Computed values

Calculations on the (010) surface of Ag1 F4 H2 Na1 in C2/m (5.3 Å thick film) with DFT-PBEsol yield a calculated smallest direct gap of 2.852 eV.
With DFT (r2SCAN), we obtain for Pb substituting for Al (next to 3 As and 1 Sb) in InAlAsSb in Pm (1 in 8) a lattice constant a of 7.591 Å, a lattice constant b of 4.377 Å, a lattice constant c of 7.544 Å, a mean distance from the doped site to its 4 nearest neighbours of 2.878 Å and a change in volume per atom of 2.633 %.
With DFT-PBEsol, we obtain for Ag2 Cu2 Ni8 Sb3 Sn1 in I4/mmm a density of 9.939 g/cm³, a mean distance to the nearest neighbour of 2.561 Å, a lattice constant a of 6.001 Å, a lattice constant c of 12.03 Å, a mean distance from Sn to its 8 nearest neighbours of 2.593 Å and a mean distance from Sb to its 8 nearest neighbours of 2.604 Å.
Calculations on Fe substituting for Mg in MgSbF5 in P21/c (1 in 4) with DFT-PBE yield a net spin moment of the cell of 4 μB and a largest spin moment on one atom of 3.647 μB.
Calculations on V(Al)⁰ in scandium orthoaluminate (ScAlO3) in R3c (40-site supercell) with DFT-PBE yield a net spin moment of the cell of 2.999 μB and a largest spin moment on one atom of 0.383 μB.
With PET-OMat-S (machine-learned potential), we obtain for the (010) surface of Ge4 Nb1 Ti1 in Amm2 (9.3 Å thick film) a surface energy of 1.32 J/m².
Calculations on the (11-20) surface of C1 N1 Nb2 in P3m1 (4.9 Å thick film) with DFT (r2SCAN) yield a density of states within about 0.2 eV of the Fermi level of 0.330 states/eV per atom.
With HSE06@PBE, we obtain for a two-dimensional crystal of Mg1 O4 Pb3 in I4mm (1L nanosheet) a calculated smallest direct gap of 3.841 eV.
Calculations on ordered Sn0.5Si0.5 in P6_3mc with GFN1-xTB (tight binding) yield a highest zone-centre vibration of the computed cell of 361.9 cm⁻¹ and an energy of mixing from Si and Sn in the P63/mmc structure of 220.0 meV/atom.
With DFT-PBEsol, we obtain for ordered Y3Ta0.5Nb0.5O7 in C2/m a mean distance from Ta to its 6 nearest neighbours of 1.978 Å and a mean distance from Nb to its 6 nearest neighbours of 1.976 Å.
Calculations on the (100) surface of ordered AgIn0.5Ga0.5Se2 in I-4 (15.0 Å thick film) with DFT (r2SCAN) yield a calculated band gap of 0.67 eV. As measured, bulk AgIn0.5Ga0.5Se2 (alloy, I-42d) has a band gap of 1.4 eV (optical transmission edge).
Calculations on Hf2ZrMoC4 in C2/m with PET-OMat-S (machine-learned potential) yield a formation energy of -0.73 eV per atom.
Calculations on the (110) surface of thorium monosulphide (ThS) in Fm-3m (8.0 Å thick film) with r²SCAN+SOC (remark: doubtful) yield a density of states within about 0.2 eV of the Fermi level of 1.118 states/eV per atom.
With hybrid DFT (HSE06), we obtain for ordered ZnS0.5Se0.5 in P3m1 a calculated widest gap near the Fermi level of 2.732 eV and a calculated gap between filled and empty levels of 2.732 eV.
With PW91, we obtain for the (11-20) surface of ordered Cd0.5Hg0.5Te in P3m1 (9.4 Å thick film) (remark: doubtful: it includes the strain energy of another functional's geometry) a surface energy of 0.12 J/m².
Calculations on Cu substituting for Ni in NiAl in R-3m (under +1.6% of biaxial strain in the (0001) plane ({111} on the underlying cubic axes), 1 in 16) with r²SCAN+rVV10 yield a density of states within about 0.4 eV of the Fermi level of 0.436 states/eV per atom.
Calculations on the (100) surface of ordered Sn0.5Si0.5O2 in P-42_1m (9.1 Å thick film) with DFT-PBE yield an ionization potential of 7.39 eV.
With DFT (LDA), we obtain for a two-dimensional crystal of α-platinic oxide in P-3m1 (4 ML) an ionization potential of 7.04 eV.
With revPBE, we obtain for Lu1 O3 Y1 in P-3m1 a calculated widest gap near the Fermi level of 4.164 eV and a calculated gap between filled and empty levels of 4.164 eV.
With DFT-PBEsol, we obtain for TaNbN2 in Imm2 (remark: without LO-TO splitting) a highest zone-center phonon frequency of 592 cm⁻¹.
Calculations on ordered Ba0.5Sr0.5Ag2O2 in I-4m2 with DFT-PBE (remark: doubtful: it includes the strain energy of another functional's geometry) yield a formation energy of -1.11 eV per atom.
With DFT-PBE, we obtain for ordered Hf0.4Zr0.6N in Immm a density of states within about 0.4 eV of the Fermi level of 0.302 states/eV per atom.
With PET-OMat-S+D3(BJ) (machine-learned potential), we obtain for zinc-blende gallium monoarsenide a volume of 23.0 Å³ per atom. Measurements on it find a volume of 22.59 Å³/atom (diffraction).
Calculations on Sc(V) in rock-salt vanadium(IV) carbide in Fm-3m (1/16 substitution) with DFT (r2SCAN) yield a density of states within about 0.4 eV of the Fermi level of 0.528 states/eV per atom.
With DFT (LDA), we obtain for the (100) surface of TaSiAs in P4/nmm (7.0 Å film) (remark: doubtful: it includes the strain energy of another functional's geometry) a surface energy of 2.33 J/m².
Calculations on Fe(i)⁰ in Fe1 Ga2 Te4 in P-42m (28 atoms per supercell, pure elements as reference) with PET-OMat-S (machine-learned potential) (remark: not the ground state) yield a formation energy of 0.84 eV.
Calculations on the (001) surface of Ag1 Al1 in I4_1/amd (12.5 Å thick film) with DFT-PBE yield a work function of 4.50 eV.
With hybrid DFT (HSE06), we obtain for Ca1 Cd2 P2 in P-3m1 a calculated widest gap near the Fermi level of 1.787 eV and a calculated gap between filled and empty levels of 1.787 eV. As measured, it has a band gap of 1.58 eV (powder, photoluminescence).
Calculations on V(Ba)⁰ in Ba2 O6 Sn1 Ti1 in Fm-3m (30 atoms per supercell, pure elements as reference) with SevenNet-0+D3(BJ) (machine-learned potential) yield a formation energy of 9.00 eV.
Calculations on Sn3PbSe4 in Pm-3m with DFT-PBE yield a volume of 28.4 Å³ per atom.
Calculations on the (11-20) surface of RbLaCl4 in R-3m (7.6 Å film) with PBE+D3(BJ) yield an ionization potential of 6.59 eV.
With r²SCAN+D3(BJ), we obtain for Mo1 Nb2 Re1 S8 in Pmm2 a lattice constant a of 3.228 Å, a lattice constant b of 12.18 Å and a lattice constant c of 5.596 Å.